Crystal & Space group & Functional & Remark & Result & measured \\
\hline
monoclinic Li2MgGeO4 & C2/m & PBEsol & - & computed direct band gap 3.79 eV & Li2MgGeO4 (orthorhombic Pmn2_1, Pmn21): band gap = 5.47 eV (powder, 300 K, diffuse reflectance spectroscopy) \\
orthorhombic LuSc2RhC4 (lutetium scandium rhodium carbide) & Immm & r²SCAN & - & atomic volume 12.0 Å^3/atom & - \\
monoclinic NH4Na2I3 & Cm & r2SCAN+rVV10 & - & mass density 3.29 g cm⁻³; formation energy ΔEcp relative to the most competing phases 24 meV per atom; energy of cohesion 2.94 eV per atom & - \\
monoclinic TiO(SO4) & C2/c & r2SCAN+D4 & - & mass density 3.24 g cm⁻³; formation energy ΔEcp relative to the most competing phases 32 meV per atom & TiO(SO4) (phase not stated): density = 2.96 g/cm³ \\
Cs2SeBr2Cl4 & I4/mmm & r2SCAN+rVV10 & - & E_form -1.33 eV per atom & - \\
monoclinic KSbSe2 & C2/c & HSE06 & - & computed direct band gap 1.87 eV & - \\
tetragonal Y3Mg3RuCl (yttrium magnesium ruthenium chloride) & P4/nmm & r2SCAN+rVV10, from the Fermi surface & - & mean plasma frequency 2.89 eV & - \\
hexagonal Ni-Ga compound NiGa & P6/mmm & r²SCAN & - & phonon-limited electrical resistivity at room temperature in the lowest-resistivity direction 2.87 uOhm cm; ratio of the largest to the smallest principal resistivity 8.86; phonon-limited resistivity at 77 K from the Ziman formula (r2SCAN) 0.99 uOhm cm; temperature coefficient of the phonon-limited resistivity at room temperature in r2SCAN 0.37 % per K; τ_Drude (300 K, r2SCAN) 22.1 fs; Drude plasma frequency calculated with r2SCAN 5.61 eV & - \\
monoclinic Ge5Sb2Se8 & Cm & r2SCAN+rVV10 & - & atomic volume 24.1 Å^3/atom & - \\
rhombohedral double perovskite La2NiMnO6 & - & r2SCAN+U & - & DOS effective mass of electrons mde 1.85 m_0; minimum energy separation to the next conduction band for states near the CBM 1.19 eV; m*e along the lightest axis 1.12 m_0; heaviest principal electron mass 1.40 m_0; splitting between the lowest and next conduction bands at the conduction band minimum 1.44 eV; hole density-of-states effective mass 2.46 m_0 & - \\
MgZn2-type Na2Ba & - & PBEsol with the coupling to phonons & - & γ 5.13 mJ/(mol K²) & - \\
tetragonal BiThN (bismuth thorium nitride) & P4/nmm & r2SCAN+rVV10 & - & mass density 10.29 g cm⁻³; formation energy ΔEcp relative to the most competing phases 71 meV per atom; energy of cohesion 5.96 eV per atom; electronic DOS g(EF) 0.20 per eV per atom & - \\
SnBrF & Pnma & HSE06 & - & computed direct band gap 3.95 eV & - \\
half-Heusler MnCoSb & F-43m & r2SCAN+rVV10 & - & maximum atomic magnetic moment μ_max 3.64 Bohr magnetons; volume magnetization μ0M 0.74 T; abs(P(EF)) 67 %; E(lowest non-FM order) − E(FM) 67 meV per magnetic atom & saturation moment per atom = 1.33 μB (C1b) \\
tetragonal Ba-Ag-Sn compound BaAg2Sn2 & I4/mmm & r²SCAN & - & minimum principal-axis plasma energy ħω_p,min 4.64 eV; plasmonic quality factor −ε1/ε2 at 300 nm 0.28; reflectance R at λ = 300 nm 45 %; polarization-dependent reflectance difference (300 nm) 0 points & - \\
monoclinic Rb2Na2BaP2 (rubidium sodium barium phosphide) & P21/m & r2SCAN+rVV10 with independent particles and HSE06's gap, where absorption reaches 1 per μm & by direct transitions alone, 0.16 eV above the indirect gap & optical absorption edge taken at α = 1 μm⁻¹ 1.53 eV & - \\
tetragonal HfGeTe & P4/nmm & phonons alone in r2SCAN, at 300 K & - & electron mean free path at room temperature 17.8 nm & - \\
tetragonal CsClF2 & P4/mmm & r2SCAN+rVV10 & - & atomic volume 24.6 Å^3/atom & - \\
tetragonal V-W compound VW4 & I4/m & r²SCAN & - & mass density 17.01 g cm⁻³; formation energy ΔEcp relative to the most competing phases 4 meV per atom; energy of cohesion 7.38 eV per atom; electronic DOS g(EF) 0.38 per eV per atom & - \\
β-VO(PO4) & - & Boltzmann equation in r2SCAN & - & ratio of coherence conductivity κc to total lattice thermal conductivity κL at room temperature (BTE with the r2SCAN functional) 9 %; BTE-calculated mean phonon thermal conductivity κph at room temperature using the r²SCAN functional 5.33 W/m-K; r2SCAN anisotropy ratio (max/min) of the lattice thermal conductivity κL at room temperature 3.0; lattice thermal conductivity along the least conductive direction at room temperature (r2SCAN) 3.15 W/m-K; mode-averaged phonon linewidth normalized by frequency at room temperature with the r2SCAN meta-GGA 1.8 % & - \\
cubic perovskite KBiO3 & - & r2SCAN, from the Fermi surface & - & mean plasma frequency 2.52 eV & - \\
cubic BaPtP (barium platinum phosphide) & P213 & r²SCAN & - & Drude plasma frequency calculated with r2SCAN 1.66 eV; line resistivity at 8 nm linewidth and 300 K (square cross-section, r2SCAN) 201.2 uOhm cm; phonon-limited resistivity at 77 K from the Ziman formula (r2SCAN) 21.18 uOhm cm; temperature coefficient of the phonon-limited resistivity at room temperature 0.37 % per K; τ_Drude (300 K, r2SCAN) 13.0 fs; resistivity anisotropy ρ_max/ρ_min (r2SCAN) 1 & - \\
orthorhombic Ho2AlSi2 (holmium aluminum silicide) & Immm & r2SCAN, with a core hole & - & mean EB(Al 2p3/2) with the core hole included 72.36 eV; range of Al 2p3/2 core-level binding energies across sites 0.00 eV & - \\
tetragonal Li2HgGeTe4 & I-42m & r2SCAN+rVV10 & - & magnetic moment per atom 0.00 μB/atom & - \\